Simulation summary

Within r2SCAN meta-GGA, SnLa2TiO6 in R-3, rhombohedral is found to have a formation energy from the elements of -3.1 eV/atom.
AuBiS2 in P3m1, trigonal was studied in DFT (PBEsol), where its density of states within about 0.2 eV of the Fermi energy equals 0.260 states/eV per atom and its ⟨v_F⟩ equals 5.255 10⁵ m/s.
Within PET-OMat-S (machine-learned potential), Ta3Ge in Pm-3m, cubic is found to have a formation energy from the elements of -0.1 eV/atom.
VNbN2 in P-3m1, trigonal (at the lattice parameters of VMoN2) was studied in r2SCAN meta-GGA, where its computed band gap equals 0.0 eV.
L12 MnPt3 (at p = 6 GPa) was studied in DFT (PBEsol), where its lattice constant a equals 3.843 angstrom, its calculated density equals 18.73 g/cm^3, its mean nearest-neighbour distance equals 2.717 angstrom, its shortest bond length from Mn to its first coordination sphere equals 2.717 angstrom, its first-shell Mn bond distance (max.) equals 2.717 angstrom and its change in cell volume equals -2.236 %. In the lab, MnPt3 (Pm-3m) at ambient pressure shows a = 3.89 Å.
W2MoCrC4 in Pmm2, orthorhombic ((001) biaxial strain, ε = -1.5%) was studied in LAK, where its density of states within about 0.2 eV of the Fermi energy equals 0.188 states/eV per atom.
Y2O3 in P4_2/mcm, tetragonal was studied in DFT (PBEsol), where its formation energy from the elements equals -3.4 eV/atom. Experiment gives Y2O3 (C-type (bcc), Ia-3) a formation enthalpy of -1906 kJ/mol (298.15 K).
ordered W0.5Mo0.5N in P-3m1, trigonal was studied in DFT (PBE), where its density of states within about 0.2 eV of the Fermi energy equals 0.450 states/eV per atom and its ⟨v_F⟩ equals 7.243 10⁵ m/s.